formula	symmetry	case	theory	remark	result	experimental value
WMoS2Te2	Cm	-	r²SCAN+D3(BJ)	-	atomic volume 21.3 Å^3/atom	-
rocksalt cesium fluoride(110) surface	Fm-3m, no. 225	17.1 Å slab	RPBE	-	valence band maximum below the vacuum level 5.03 eV	-
MgHgSeTe	P3m1	neutral O interstitial, 36-atom cell	r²SCANh	doubtful	cell spin magnetic moment 0.005 μB	-
HfTiO4 (hafnium titanate)	P2_12_12, no. 18	-	MACE-MPA-0 (machine-learned potential)	-	atomic volume 11.5 Å^3/atom	-
BP (boron phosphide)	P6_3/mmc, no. 194	2D sheet, 3-layer stack	rev-vdW-DF2	-	lowest zone-centre optic mode frequency (negative when imaginary) 24.94 1/cm	-
ZrTiO4	Pmc21	(110) surface, 7.1 Å film	DFT-PBE	-	calculated band gap 3.39 eV	bulk ZrTiO4 (alloy, Pbcn): band gap 3.65 eV (diffuse reflectance at room temperature)
AgSe3	Im-3m	-	DFT-r2SCAN	-	atomic volume 21.2 Å^3/atom	-
NiTeSe(11-20) surface	P3m1, no. 156	5.6 Å slab	DFT-PBEsol	-	vacuum work function 4.93 eV	-